Within TASK, Hg3BiI3 (#6) is found to have a calculated E_g of 0.00 eV.

Rb2I3BrF2 (#107) (lattice fixed to that of Cs2I3BrF2) was studied in HISS, where its calculated E_g equals 2.95 eV.

Within HSE06, Sb6GaP4As3 (#160) (lattice fixed to that of In6GaP4As3) is found to have a calculated E_g of 0.00 eV.

MgLa2TiO6 (#148) was studied in r²SCAN0, where its calculated E_g equals 6.05 eV.

CdTiO3 (#62) was studied in GW (G0W0@PBE), where its calculated E_g equals 3.67 eV. As measured, it has a band gap of 2.8 eV (powder, diffuse reflectance).

GaTaO4 (#65) was studied in DD-RSH-CAM, where its calculated E_g equals 4.78 eV. As measured, GaTaO4 (P2/c) has a band gap of 4.61 eV (powder, diffuse reflectance).

C20H10N4O2 (#2) (at p = 4 GPa) was studied in HSE06+D3(BJ), where its calculated E_g equals 1.68 eV.

La2Pd3Au4 (#69) (under biaxial strain of -3% in the (100) plane, other dimensions fixed) was studied in r2SCAN, where its calculated E_g equals 0.00 eV.

Within TASK, Lu2Se3 (#148) (lattice fixed to that of Sc2Se3) is found to have a calculated E_g of 2.41 eV.

Within revTPSS, CsIn3 (I-4m2) (-1.5% uniaxial strain along [001], other dimensions held) (remark: doubtful: the gap is so narrow that the bands may be crossed or inverted) is found to have a calculated E_g of 0.04 eV.

ordered CdTe0.75Se0.25 (#215) (under biaxial strain of +1.6% in the (001) plane, other dimensions fixed) was studied in PBEsol, where its calculated E_g equals 0.42 eV.

Co3PtNi4 (#8) was studied in HSE06, where its calculated E_g equals 0.00 eV.

Within HSE06, Cd6SSe2Te3 (#25) is found to have a calculated E_g of 1.42 eV.

Os3Si (#225) was studied in TM, where its calculated E_g equals 0.00 eV.

TiMnTe4 (#12) ((100) in-plane biaxial strain of +1.6%) was studied in HSE06, where its calculated E_g equals 0.00 eV.

Zn3SSeTe (Imm2) (-3% uniaxial strain along [010]) was studied in HSE06@PBE, where its calculated E_g equals 1.79 eV.

ordered Al0.5Ga0.5 (#166) (under biaxial strain of -1.5% in the (0001) plane, other dimensions fixed) was studied in HSE06, where its calculated E_g equals 0.00 eV.

HfSn3S7Se (R3m) (-2.4% biaxial strain in the (0001) plane, other dimensions held) was studied in r2SCAN, where its calculated E_g equals 0.81 eV.

Within HSEsol, Pb3As2O8 (#12) is found to have a calculated E_g of 4.35 eV.

Within optB86b-vdW, Sr2Cr2O5 (#47) ((001)-layered antiferromagnetic order) is found to have a calculated E_g of 0.00 eV.

AuIn4P2 (C2/m) (on the lattice of AuSn4P2) was studied in HSE06, where its calculated E_g equals 0.00 eV.

Sc2Y2GaN5 (#166) was studied in evGW0@r²SCAN, where its calculated E_g equals 0.97 eV.

Hf4InBi (#65) was studied in HSE06, where its calculated E_g equals 0.00 eV.

H5NCl2 (Imm2) was studied in HSE06+D3(BJ), where its calculated E_g equals 6.87 eV.